First-principles data

r²SCAN, of the electrons alone predicts that Cs2CuScBr6 (space group Fm-3m) has a RI of 2.029 and a double refraction of 0.000.

linear response in r²SCAN gives ordered Ta0.5Nb0.5C (space group R-3m) a λ of 0.92.

DFT (r2SCAN) predicts that Sr3Ir4Ge4 (space group I-43m) has a theoretical density of 9.58 g/cm³, a formation energy with respect to competing phases of -14 meV atom⁻¹, a cohesive energy of 5.20 eV/atom and a density of states at the Fermi level of 0.62 per eV per atom.

r²SCAN+rVV10 predicts that 2H-NbTe2 (space group P63/mmc) has a volume of 27.4 Å³ per atom. Measurements on NbTe2 (C2/m) find a volume of 26.20 Å³/atom (diffraction).

DFT (r2SCAN) predicts that Ba4ZnTiTa2O12 (space group P4/mmm) (remark: or more) has a m*e along the heaviest axis of 50 m0.

r²SCAN+rVV10 gives RbCl (space group Pm-3m) a formation energy of -2.28 eV/atom. Experiment gives RbCl (Fm-3m) a formation enthalpy of -430.5 kJ/mol (298 K, thermochemical table).

DFT (r2SCAN) gives SrAcAlO4 (space group I4mm) an electronic contribution to the dielectric constant of 3.87, a min. optical phonon freq. (Γ point) of 113 1/cm, a highest zone-centre phonon wavenumber with the longitudinal-optical (LO) correction of 671 1/cm and a mean polar phonon frequency of 215 1/cm.

hybrid DFT (HSE06) gives Ca2PdTiO6 (space group R3) a calculated band-gap energy of 3.43 eV.

DFT (r2SCAN) gives ZrOTe (space group P4/nmm) a formation energy of -2.37 eV/atom.

r²SCAN+rVV10, for the best-conducting or the mean polarisation gives Ta2Te (space group P4/nmm) a lowest plasmon energy for the most conductive or the average polarisation of 20.66 eV.

DFT (r2SCAN) gives Ti3MoC4 (space group R-3m) a net magnetic moment μ of 0.00 μB per atom.

DFT (r2SCAN) gives NBT (NaBiTi2O6) (space group Pc) a formation energy of -2.65 eV/atom.

DFT (r2SCAN) predicts that Sr2PdC3 (space group P-3m1) has a maximum phonon frequency ω_max at the Gamma point (no NAC) of 1407 1/cm, a min. optical phonon freq. of 26 1/cm and a r.m.s. frequency √⟨ω²⟩ of the vibrational modes of 684 1/cm.

r²SCAN+rVV10 predicts that Ag3SeBr (space group P2_1/m) has a net magnetic moment μ of 0.00 μB per atom.

DFT (r2SCAN) gives Sc2Rh3Zn (space group P-3m1) a volume of 15.3 Å³ per atom.

r²SCAN+rVV10 gives TlFeSe2 (space group C2/m) an effective mass of electrons of 2.61 m0.